{"compound": "AgCNS", "space_group": "Pnnm", "system": "-1.5% biaxial strain in the (001) plane", "method": "HSE06", "computed band-gap energy [eV]": 3.46, "measured": "AgCNS (C2/c): band gap = 3.4 eV (powder, nanostructure, diffuse reflectance)"}
{"compound": "C15 LaCo2", "space_group": "Fd-3m", "method": "PBEsol", "softest optical mode frequency at q = 0 (negative if unstable) [1/cm]": 107.7}